Indium at the manganese position in CdMnS₂ (R3m) (14.3% In) was studied in DFT-PBEsol, where its net spin moment of the cell equals 29.07 μB and its largest spin moment on one atom equals 4.108 μB. In the lab, NiS2 (Pa-3) shows a formation enthalpy of -131.4 kJ/mol (298 K). pyrite-type nickel disulphide (Pa-3) was studied in DFT-PBEsol, where its energy of formation equals -0.38 eV per atom. The (110) surface of In2Si2O7 (C2/m) (5.2 Å film) was studied in DFT-PBEsol, where its electron affinity equals 5.16 eV. the Mo₂CSi(1 0 0) surface (Pmn2₁) (4.5 Å film) was studied in DFT-r2SCAN, where its surface energy equals 2.65 J/m². Within SevenNet-0+D3(BJ) (machine-learned potential), the stannic oxide(0001) surface (P3₁21) (8.3 Å film) is found to have a surface energy of 0.80 J/m². CaBe₂AsP (C2/m) was studied in DFT-PBE, where its volume equals 16.9 Å³ per atom. HfSi₂N₄ (I-42d) was studied in DFT-PBEsol, where its density equals 6.700 g/cm³, its mean distance to the nearest neighbour equals 1.786 Å, its lattice constant a equals 7.073 Å, its lattice constant c equals 5.760 Å and its mean distance from Hf to its 4 nearest neighbours equals 2.107 Å. Within DFT-r2SCAN, the (100) surface of Pt2GeSi (Pmn21) (5.4 Å film) is found to have a surface energy of 1.39 J/m². Ti₂NbVO₈ (Immm) was studied in SevenNet-l3i5 (machine-learned potential), where its volume equals 11.2 Å³ per atom. the GaAl₂As₂P(0 1 0) surface (Cm) (10.0 Å film) was studied in HSE06@PBE, where its electron affinity equals 4.16 eV. Within DFT-HSE06, a sheet of GeSSe (P3m1) (1 layer) is found to have a theoretical smallest direct gap of 1.435 eV. Mg substituting for In (next to 1 As and 3 P) in In6P5As (C222) (1 in 12) was studied in DFT-r2SCAN, where its lattice constant a equals 5.915 Å, its lattice constant b equals 17.84 Å, its lattice constant c equals 5.926 Å, its mean distance from the doped site to its 4 nearest neighbours equals 2.543 Å and its change in volume per atom equals -0.540 %. Within DFT-PBEsol, the Cd₂ZnTe₃(11-20) surface (P3m1) (4.5 Å film) is found to have a surface energy of 0.24 J/m². Experiment gives In3AlP4 (alloy, P63mc) a band gap of 2.05 eV (nanostructure, 300 K, cathodoluminescence). Within r2SCAN+rVV10, cadmium at the aluminum position in In₃AlP₄ (P-42m) (under -2.4% of biaxial strain in the (001) plane, 1 in 4) is found to have a theoretical widest gap near the Fermi level of 1.564 eV and a theoretical gap between filled and empty levels of 0.000 eV. Within DFT-r2SCAN, N substituting for C (next to 2 Hf and 4 Ta) in HfTaC2 (P4/mmm) (12.5% N) is found to have a lattice constant a of 3.223 Å, a lattice constant c of 4.502 Å, a mean distance from the doped site to its 6 nearest neighbours of 2.318 Å and a change in volume per atom of -0.183 %. silicon(IV) sulfide (P2₁/c) was studied in PBE+D3, where its theoretical smallest direct gap equals 3.029 eV. A neutral oxygen vacancy (next to 2 Ti) in barium titanium oxide (Pm) (30-atom cell) was studied in DFT-PBEsol, where its mean outward shift of the defect site's first shell of neighbours equals 0.104 Å and its largest shift of a host atom equals 0.116 Å. ZrTa₂Mo₃C₆ (P2/m) was studied in MACE-MPA-0 (machine-learned potential), where its volume equals 11.1 Å³ per atom. Experimentally, GaP (P63mc) has a band gap of 2.19 eV (nanostructure, film, 10 K, photoluminescence excitation). The (11-20) surface of wurtzite GaP (P63mc) (9.7 Å film) was studied in revPBE, where its theoretical smallest direct gap equals 1.880 eV. A neutral In vacancy (next to 3 As and 1 Sb) in In4PAs2Sb (Pm) (32-atom cell, from the pure elements) was studied in PBE+D3 (remark: doubtful: it includes the strain energy of another functional's geometry), where its defect formation energy equals 1.51 eV. Lead at the aluminum position in ZnAl (R-3m) (1 in 16) was studied in DFT-PBE, where its lattice constant a equals 2.962 Å, its lattice constant c equals 13.12 Å, its mean distance from the doped site to its 12 nearest neighbours equals 3.042 Å and its change in volume per atom equals 4.546 %. Within DFT (LDA), an ultrathin sheet of Fe₂PBr (P4mm) (1 layer) is found to have a net moment of 1.32 μB per atom. Within DFT-r2SCAN, a neutral Hf vacancy in Hf4Co7Ge6 (Im-3m) (34-atom cell, from the pure elements) is found to have a defect formation energy of 3.18 eV. Within DFT-r2SCAN, the ThReB₄(0 1 0) surface (Cmmm) (9.5 Å film) is found to have a mean distance to the nearest neighbour of 2.026 Å, a distance between the film's outermost nuclei of 8.567 Å and a shortest distance between two atoms of 1.753 Å. The (010) surface of monoclinic NaOH (P21/m) (8.4 Å film) was studied in HSE06@PBE, where its theoretical band gap equals 4.30 eV. Within DFT-PBE, a neutral interstitial carbon atom in W₂MoSi₆ (Fmmm) (27-atom cell, from the pure elements) is found to have a defect formation energy of 4.40 eV. Within DFT-r2SCAN, the wurtzite aluminium phosphide(11-20) surface (P6₃mc) (3.9 Å film) is found to have an ionization potential of 6.22 eV. Within DFT-r2SCAN, a neutral tantalum vacancy (next to 5 Al, 7 Cu and 4 Ta) in TaCuAl (Amm2) (36-atom cell) is found to have a density of states within about 0.4 eV of the Fermi level of 0.500 states/eV per atom. Within DFT-PBE, the (010) surface of WMn2B4 (Immm) (7.7 Å film) is found to have a net moment of 0.57 μB per atom. In experiments on WS2 (R3m), the optical gap is 2.12 eV (nanostructure, 1 layer, 12 K, reflection contrast). Within r2SCAN+rVV10, a sheet of 3R-WS2 (R3m) (1 layer) is found to have a theoretical band gap of 2.06 eV. PtPdAuIn (Pmm2) was studied in vdW-DF2 (remark: doubtful: it relaxed to a cell whose proportions differ from the given one's by over 8%), where its theoretical band gap equals 0.00 eV. Aluminum at the tin position (12-fold site) in La₃Co₄Sn₁₃ (Pm-3n) (1 in 26) was studied in MACE-MPA-0 (machine-learned potential), where its substitution energy equals 0.47 eV.